First-principles data

Formula	Symmetry	System	observed	Theory	Volume per atom [Å³/atom]
AlCo2Ti	P4/mmm	-	-	r²SCAN	12
TaTiO4	Cmmm	-	-	GGA-PBE	11
ordered Mg2Si0.5Ge0.5	R-3m	+1.6% isotropic strain within the (0001) plane	-	LDA	22
ordered Hf0.25Zr0.75O2	I-42m	+0.75% isotropic strain within the (001) plane	-	GGA-PBE	12
BaSi2 (barium disilicide)	P6/mmm	uniaxial [1-100] strain of -1%	unstrained BaSi2 (P6/mmm): volume = 26.87 Å³/atom (diffraction)	GGA-PBEsol	24
Au2Pt	I4/mmm	-	-	GGA-PBE	17
Sr2HfRuO6	P4/mcc	-1.2% biaxial strain in the (001) plane	-	GGA-PBE	13
ordered W0.2Mo0.8	I4/m	-	-	LDA	15
tetragonal strontium magnesium tungstate	-	-	-	r²SCAN	12
Pd5TlAs	P4/mmm	-2% uniaxial strain along [100]	-	r²SCAN	17
rhombohedral lithium nickelate	-	+0.8% isotropic strain within the (0001) plane	-	PET-OMat-S (machine-learned potential)	9
GeSb2Se4	R3m	-	-	LDA	24